Calculated properties

Within PBEsol, a 2D form of SSeZr is found to have a me* of 0.39 m₀. Measurements on LiFeAs (P4/nmm) find a = 3.776, c = 6.357 Å (single crystal, 300 K, single-crystal X-ray diffraction). LiFeAs [P4/nmm] (no spin) was studied in PBE, where its unit-cell parameter a equals 3.786 angstrom, its lattice parameter c equals 6.108 angstrom, its volumetric mass density equals 5.224 g cm⁻³ and its mean nearest-neighbour distance equals 2.459 angstrom. Within PBE, cubic double perovskite Br6Cs2InSb is found to have a speed of sound (longitudinal, polycrystalline) of 2.675 km/s, a polycrystalline transverse sound velocity of 1.329 km/s and a θD from the mean sound velocity of 129.8 K. Within SevenNet-0 (machine-learned potential), Cu5O6Pb2 [P-31m, #162] is found to have a mean atomic volume of 13.9 Å3/atom. Ga3N2P [P3m1, #156] ((0001) in-plane biaxial strain of -2%) was studied in PBEsol, where its N(E) within ~0.4 eV of EF equals 0.077 states/eV per atom, its strain energy per atom equals 10.35 meV per atom and its mean in-plane stress (negative in compression) equals -5.633 GPa. Within PET-OMat-S (machine-learned potential), WP (tungsten monophosphide) [Fm-3m, #225] is found to have a total energy with respect to the WC structure type of 765.9 meV per atom. Within LDA, fluorite-type PtSn2 is found to have a N(E) within ~0.2 eV of EF of 0.335 states/eV per atom, an average band velocity magnitude at EF of 9.360 10⁵ m/s, a VRH shear modulus G of 22.78 GPa, a modulus of elasticity (Hill average) of 63.91 GPa, a C11 of 150.8 GPa and a C12 of 88.46 GPa. ordered W0.5Mo0.5S2 [R3m, #160] (ε_[1-100] = +1.5%, uniaxial) was studied in PBE+D3(BJ), where its directional harmonic mean hole mass ⟨1/mh*⟩⁻¹ equals 0.631 m₀, its strain energy per atom equals 2.562 meV per atom and its axial stress under uniaxial loading (tensile positive) equals 3.274 GPa. MnTe2Zn [C2/m, #12] was studied in LDA, where its net spin moment equals 0.00 Bohr magnetons per atom. Within LDA, C2SnTa [P-4m2, #115] is found to have a D(EF) of 0.438 states/eV per atom and an average band velocity magnitude at EF of 4.937 10⁵ m/s. A 2D form of ordered W0.5Mo0.5Se2 (uniaxial Δa/a0 = +2.25% at fixed transverse dimensions, with a the shortest lattice vector) was studied in PBE, where its computed band gap equals 1.36 eV. Al4Bi3GaO12 [R3, #146] was studied in PBEsol, where its computed band gap equals 2.49 eV.